crystal & symmetry & method & atomic volume [A^3/atom] & experimental value \\
\hline
As$_2$Na$_2$OTi$_2$ & I4/mmm & r2SCAN+rVV10 & 17.8 & - \\
Ag$_2$Gd & I4/mmm & optB86b-vdW & 21.6 & volume = 21.84 Å³/atom (diffraction) \\
skutterudite LaRu$_4$Sb$_{12}$ & - & MS2 & 23.6 & - \\
scheelite-type barium molybdate & I4$_1$/a & r2SCAN+D4 & 16.6 & volume = 16.67 Å³/atom (298 K, diffraction) \\
Magnéli phase tetratitanium heptoxide & - & vdW-DF2 & 11.2 & volume = 10.56 Å³/atom (diffraction) \\
Pb$_3$Zr$_5$ & P6$_3$/mcm & BEEF-vdW & 24.0 & volume = 23.04 Å³/atom (diffraction) \\
potassium tetracyanomercurate (K$_2$Hg(CN)$_4$) & Fd$\bar{3}$m & vdW-DF3-opt2 & 23.5 & volume = 23.61 Å³/atom (diffraction) \\
L21 GaNi$_2$V & - & MACE-MPA-0 (a learned potential that was trained on PBE), at its own relaxed structure and not DFT's & 12.2 & volume = 12.23 Å³/atom (diffraction) \\